First-principles data

harmonic transition-state theory on optB88-vdW//rev-vdW-DF2 run on *SiH4 → *SiH3 + *H on Mo(110) predosed with bromine to 6.2 atoms nm⁻², 1.12 nm² of surface per periodic cell (remark: the same calculation in rev-vdW-DF2 missed its lab check on clean surfaces' barriers) finished: log10 of the reactive sticking coefficient at 300 °C, neglecting site blocking by the layer = 0.0
harmonic transition-state theory on r2SCAN+rVV10//rev-vdW-DF2 run on the reaction Ta(NH)Cl2* → Ta(NH)Cl* + Cl* on N-terminated ε-TaN(10-11) (remark: the same calculation in rev-vdW-DF2 missed its lab check on barriers; the barrier may be far too high, as the path may not begin at the reactant's lowest pose) finished: log10 of the forward rate constant in s⁻¹ at 200 °C = 5.7, log10 of the forward rate constant in s⁻¹ at 300 °C = 6.9, log10 of the forward rate constant in s⁻¹ at 400 °C = 7.8, log10 of the backward rate constant in site⁻¹ s⁻¹ at 300 °C and unit coverages = 5.3
HSE06 run on an O vacancy holding one H in amorphous In-Ga-Zn oxide (In:Ga:Zn = 1:1:2), mean over 4 sites with 2 Ga + 1 Zn around the site (remark: a learned potential made the glass; not checked against measurements) finished: lowest single-hop barrier from metal-bound H to hydroxyl, charge state +1 = 1.20 eV
PBEsol run on otherwise H-covered Si(110), band of the Si-H stretch of SiH2 bonded to two Si (2 modes per cell) at the reacting site after the step Si2H6(g) → Si2H5* + H* (at two bonded surface atoms (bare Si and bare Si)), 1.3 nm² cell (remark: the product may have lower forms) finished: harmonic band position averaged over modes with intensities as weights = 2100 cm⁻¹
RPBE on r2SCAN+rVV10 geometries run on single Ag adatom on suspended graphene containing a H-passivated divacancy, one H on each of its 4 edge atoms (remark: not checked against measurements) finished: permeation barrier across the sheet, referenced to the landing site = 2.67 eV
PBE0-D3(BJ)/SMD//B3LYP-D4 run on wet-etch step in which HCl in water breaks the Ge-O bond of Ge(OH)2F-OSiH3 (cluster model of the oxide formed on SiGe), explicit solvation by 3 extra waters, 1 molar etchant in preassociated form, associative channel (remark: this method missed its lab check) finished: ΔG of the reactant complex vs. separated reactants (25 °C) = 14.0 kJ mol⁻¹, ΔG‡(TS1) vs. separated reactants (Ge–Cl formation, 25 °C) = 20.7 kJ mol⁻¹, Gibbs free energy at 25 °C of adduct intermediate Int1 referenced to the infinitely separated reactants = 4.7 kJ mol⁻¹, G(INT2, adduct) − G(separated reactants) at 25 °C = 22.2 kJ mol⁻¹, ΔG‡ for Ge-O bond cleavage via TS3 measured from the separated reactants at 25 °C = 32.1 kJ mol⁻¹, ΔG of the product complex vs. separated reactants (25 °C) = 15.3 kJ mol⁻¹
HSE06 run on Al adatom on free-standing penta-PdSe2 monolayer (remark: such values missed their lab check) finished: trap level E_t − E_v (+1/0) = 0.88 eV, donor ionization energy (+1/0) = 1.34 eV, ε(+1/0) vs. vacuum = -5.10 eV, acceptor ionization energy (0/-1) = 1.32 eV, trap depth E_c − E_t (0/-1) = 0.89 eV, ε(0/-1) vs. vacuum = -4.65 eV
HSE06 at r2SCAN's lattice run on monoclinic O2Zr (space group No. 14), C_O–C_O pair, net charge -2, O site (CN = 4) + O site (CN = 3), symmetry C1 finished: C-C bond distance at the defect site = 1.516 angstrom
RPBE//rev-vdW-DF2 run on cleavage of hydrogen from surface-bound SiH2I2, with SiHI2 and H both staying adsorbed, on NiSi2(111) terminated by silicon (remark: the reactant is unbound in this method, so this means little) finished: E_a from the adsorbed reactant = 0.76 eV
HSE06 run on triply O-backbonded Ge dangling bond near the interface of nitrogen-incorporated GeO2 on Ge(001), distance from interface 1 into the amorphous GeO2: 5.1 Å (remark: one site in one model; the defect moves or rebonds away from this site) finished: spin-only total magnetic moment of the supercell, charge state +1 = 0.00 μB, distance from the Ge atom to its nearest bonded neighbor, O, in the +1 charge state = 1.722 angstrom, atomic charge of Ge in the intrinsic atomic orbital basis, charge state +1 = 1.66 e
r2SCAN run on β-Ga2O3, v_O–v_O pair, O sites with 3 Ga ligands, mean bond length 1.87 Å, and 3 Ga ligands, mean bond length 1.87 Å, net spin moment 1 μB when the charge is +1 and 0 μB when it is 0, metastable geometry at charge +1 (remark: one charge is never the lowest (negative U); such values missed their lab check) finished: E(q = +1, R_eq of q = 0) − E(q = +1, R_eq of q = +1) = 0.92 eV, Huang-Rhys parameter for charge state +1, from the relaxed geometry of charge state 0 = 29, energy of the effective phonon mode at charge +1, 1D configuration coordinate for the +1/0 transition = 24 meV, E(q = 0, R_eq of q = +1) − E(q = 0, R_eq of q = 0) = 1.28 eV, Huang-Rhys parameter for charge state 0, from the relaxed geometry of charge state +1 = 35, energy of the effective phonon mode at charge 0, 1D configuration coordinate for the +1/0 transition = 31 meV
ωB97M-V//ωB97X-D3(BJ) run on gas-phase dissociative electron attachment e⁻ + Ta(NtBu)(NH2) → Ta(NtBu)⁻ + NH2 (remark: not checked against measurements) finished: thermodynamic threshold energy at 0 K = 3.66 eV
optB88-vdW//rev-vdW-DF2 run on CHC(ads) layer on NiSi(010) (Ni/Si-term., b < a < c), 1.16 nm² of surface per periodic cell (remark: not checked against measurements) finished: E_form per adsorbate (mean, 0.9 nm⁻², reference states CH4(g), H2(g)) = 2.84 eV
HSE06 run on interstitial hydrogen in low-density amorphous InGaZnO4 (4.75 g/cm³), mean over 3 sites with 1 In + 1 Zn around the site, Fermi level at the conduction band minimum, against ½H2 (remark: a learned potential made the glass; not checked against measurements) finished: energy of formation at charge -1, taking only the hydride form for charge -1 = 0.73 eV
r2SCAN-D4/SMD//B3LYP-D4 run on aqueous-phase oxidation of GeH3-SnH3 (a model cluster for GeSn) with H2O2 at the Ge-Sn bond, oxidation in a single elementary step, 1 molar etchant, 3 more waters included explicitly (remark: this method missed its lab check) finished: ΔG of the reactant complex vs. separated reactants (25 °C) = 27.8 kJ mol⁻¹, transition-state free energy relative to infinitely separated reactants at 25 °C (Ge–O and Sn–O bonds form as Ge–Sn and O–O bonds break) = 119.5 kJ mol⁻¹, ΔG of the product complex vs. separated reactants (25 °C) = -311.8 kJ mol⁻¹
r2SCAN run on hexagonal AlCTa2 (space group No. 194), H trapped at a vacancy of C (remark: not checked against measurements) finished: log10 of the vacancy concentration per host atom required to trap 50% of the H at 100 °C = -13.3, log10 of the vacancy concentration per host atom required to trap 50% of the H at 400 °C = -7.5, log10 of the vacancy concentration per host atom required to trap 50% of the H at 800 °C = -4.8
r2SCAN+rVV10//rev-vdW-DF2 run on an adlayer of CH3 on Si-terminated CoSi2(111), 1.12 nm² cell (remark: not checked against measurements; the surface itself rearranges; at best metastable in rev-vdW-DF2; a forced packing, past saturation) finished: average adsorption energy per adsorbate at a coverage of 13.5 nm⁻² (negative if bound) = -1.10 eV
r2SCAN run on interstitial H in amorphous In-Zn oxide (In:Zn = 2:1), charge -1, with H bonded to Zn at 1.73 Å, In at 2.10 Å, In at 2.25 Å, and 2.51 Å from the nearest O (remark: a learned potential made the glass; this method's wavenumbers just missed their lab check) finished: maximum harmonic vibrational wavenumber of H = 1242 cm⁻¹, Bader charge of H = -0.49 e
transition-state theory on r2SCAN+rVV10 run on clean TiN(100), bis(cyclopentadienyl)ruthenium adsorbed on a full inhibitor layer of butanethiol (bound by BuSH → C4H9S* + ½ H2; 5.6 per nm²), cell footprint 1.78 nm² (remark: not checked against measurements; the reference layer relaxed to a lower form; with estimated vibrations) finished: Arrhenius activation energy of molecular desorption at 250 °C = 0.34 eV, lg(A/s⁻¹) for desorption of the undissociated molecule, T = 250 °C = 16.3, decadic logarithm of the molecular desorption rate constant in s⁻¹ at 150 °C = 12.2, decadic logarithm of the molecular desorption rate constant in s⁻¹ at 250 °C = 13.0
rev-vdW-DF2 run on bismuth atom replacing gallium in a free-standing GaSe monolayer (remark: a lower bound, as the guest's own compounds aren't counted; not checked against measurements) finished: Ga-rich formation energy for charge state q = 0, with bismuth supplied from solid Bi = 1.92 eV, Se-rich formation energy for charge state q = 0, with bismuth supplied from solid Bi = 0.86 eV
r2SCAN run on indium gallium oxide (amorphous, 1 In per 5 Ga), Ga atom (neighbours O at 1.82, 1.84 and 1.86 Å; nearest metal Ga at 3.00 Å; 1.66 Å from the defect) with the most spin in its sphere at an O vacancy (charge +1; the missing O was bonded to 1 In and 2 Ga; nearest metals Ga at 1.7 Å, In at 1.9 Å, Ga at 2.3 Å, Ga at 3.2 Å and Ga at 3.4 Å) (remark: not checked against measurements; a learned potential made the glass; this method's Ga and In couplings were 30 to 70% too small in two measured radicals; the isotropic part lacks core polarization; this form is never the stable one in HSE06) finished: ⁶⁹Ga isotropic hyperfine coupling constant = 1445 MHz, principal ⁶⁹Ga hyperfine coupling constant of smallest magnitude = 1378 MHz, principal ⁶⁹Ga hyperfine coupling constant of intermediate magnitude = 1384 MHz, ⁶⁹Ga hyperfine tensor eigenvalue of greatest magnitude = 1571 MHz
r2SCAN run on amorphous In-Ga oxide (In:Ga = 1:1), Ga atom (bonded to 5 O; to 4 O without the defect; 2.53 Å from the defect) at interstitial H (charge -1; as a hydroxyl; nearest metals Ga at 2.5 Å, Ga at 2.5 Å, Ga at 2.5 Å, In at 2.5 Å and Ga at 3.1 Å) (remark: such values missed their lab check; a learned potential made the glass; metals trap two of the electrons, and in HSE06 such forms are almost never as stable as charge +1; includes a lasting rearrangement of the glass) finished: ⁷¹Ga quadrupole coupling C_Q (eQV_zz/h) = -10.1 MHz, electric-field-gradient (EFG) asymmetry η = 0.66
PBE0-D3(BJ)//ωB97X-D3(BJ) run on intermediate of the gas-phase ligand exchange WH2Cp2 + AlCl3 → WH2CpCl + AlCpCl2, in the singlet state, with the new bonds and those yet to be cleaved (remark: not checked against measurements) finished: enthalpy relative to the separated reactants at 298 K = 9.3 kJ mol⁻¹
PBEsol ΔSCF on r2SCAN geometries run on TiN(001)/m-ZrO2(010)/TiN(001) (+5.5 O/nm²), Zr atom (bonded to 6 O at 2.00 to 2.46 Å and 1 Cl at 2.47 Å; bonded to the added Cl; 3.4 Å into the monoclinic ZrO2(010) from the electrode's outer plane) at Cl on O's site (2.1 Å into the monoclinic ZrO2(010) from the electrode's outer plane) in a stack (remark: atoms' shifts narrowly missed their lab check; one small model of the interface; without the defect, a final state screened by an electron from the metal, up to 1 eV under the poorly screened one; a final state screened by an electron from the metal, up to 1 eV under the poorly screened one) finished: defect-induced shift in the Zr 3d binding energy of the same atom = -0.08 eV, Zr 3d ΔBE, initial-state part (with defect minus without, same atom) = -0.09 eV, Zr 3d chemical shift due to final-state effects, relative to the same atom in the defect-free system = 0.01 eV
LDA on r2SCAN+rVV10 geometries run on Ta substituting for Al at the 180° domain wall on (21-30) in wurtzite AlN, IDB* wall with one kink per 2.5 unit cells, moving by kink propagation, q = +2, wall area per defect 82 Å² (remark: not checked against measurements) finished: total barrier to moving the same area of domain wall with no defect present = 0.976 eV
harmonic transition-state theory on r2SCAN+rVV10//rev-vdW-DF2 run on CO2(ads) → CO(ads) + O(ads) on the Ir(211) surface (remark: the same calculation in rev-vdW-DF2 missed its lab check on barriers) finished: log10 of the forward rate constant in s⁻¹ at 200 °C = 8.4, log10 of the forward rate constant in s⁻¹ at 300 °C = 9.1, log10 of the forward rate constant in s⁻¹ at 400 °C = 9.6, log10 of the backward rate constant in site⁻¹ s⁻¹ at 300 °C and unit coverages = -3.6, log10 of the fraction of gas-phase collisions with the surface that lead to reaction at 300 °C = -0.2
B2GP-PLYP-D3(BJ)//ωB97X-D3(BJ) run on RhH(CO)3⁻ + CO channel of dissociative attachment to RhH(CO)4 in the gas phase (remark: not checked against measurements) finished: thermodynamic threshold energy at 0 K = -0.43 eV
PBEsol run on hexagonal Co(0001) surface (space group No. 194), 15.9 Å thick slab, relaxed (1×1) surface, cleaved between atomic layers 1.98 Å apart finished: electron work function = 5.14 eV; vs measured: Co (hcp, P63/mmc): work function 5.1 eV ((0001) face, 300 K, photoemission)
r2SCAN run on baddeleyite-type HfO2, Ca_Hf, total spin moment of 0 μB in the 0 charge state and 1 μB in the -1 charge state, with a metastable structure in the -1 charge state (remark: one charge is never the lowest (negative U)) finished: configuration coordinate displacement ΔQ for the 0/-1 transition = 7.68 amu^½ Å, largest atomic displacement between the 0 and -1 charge states = 1.34 angstrom
rev-vdW-DF2//r2SCAN+rVV10 run on TiCl4 adsorbed on GaN(0001), with H on three in four of the top Ga atoms, coverage 0.95 per nm², intact (remark: not checked against measurements; the slab has an unscreened polarization field; a bond of the surface opens) finished: E_ad (negative values indicate attraction to the surface) = -1.57 eV
HSE06+D3(BJ)//r2SCAN+rVV10 run on ruthenium cluster containing 6 atoms on alpha-cristobalite SiO2(101), single silanol density 4.9 per nm², most stable configuration found, no reaction with the surface (remark: the same calculation in r2SCAN+rVV10 missed its lab check; may include a change of the surface itself; rests on an intact structure that is metastable against reacting with the surface; the program warned about an electronic state) finished: island binding energy per atom with respect to well-separated adatoms (> 0 if bound) = 2.44 eV, cluster binding energy per atom with respect to atoms in vacuum (> 0 if bound) = 2.94 eV, ΔE of fission into supported clusters of size 4 and 2 = 4.47 eV
RPBE//r2SCAN+rVV10 run on W(110) with a terrace F density of 0.9 per nm², etch step *WO2 + *F → WO2F(g) (the W is an adatom, and takes F from the terrace), simulation cell with a 1.13 nm² cross-section parallel to the surface (remark: not checked against measurements; the open-shell product is less sure) finished: reaction energy to the separated products = 3.64 eV, energy to desorb the gaseous product = 3.85 eV